Calculations on ferroelectric NaNO2 with RPBE, Reuss's bound, as under hydrostatic pressure yield a bulk modulus B_0 of 18 GPa. In the lab, it shows a bulk modulus of 21.9 GPa (single crystal, X-ray diffraction in a diamond anvil cell).
With rev-vdW-DF2, we obtain for AuCu3-type YPd3 a mean atomic volume of 17.2 Å³ per atom. In the lab, it shows a volume of 16.89 Å³/atom (diffraction).
With PBE, we obtain for cubic SiI4 (Pa-3) a calculated minimum vertical gap between the valence and conduction bands of 2.80 eV.
Calculations on chalcopyrite MnGeAs2 with r2SCANh yield a spin moment per Mn atom of 4.25 Bohr magnetons.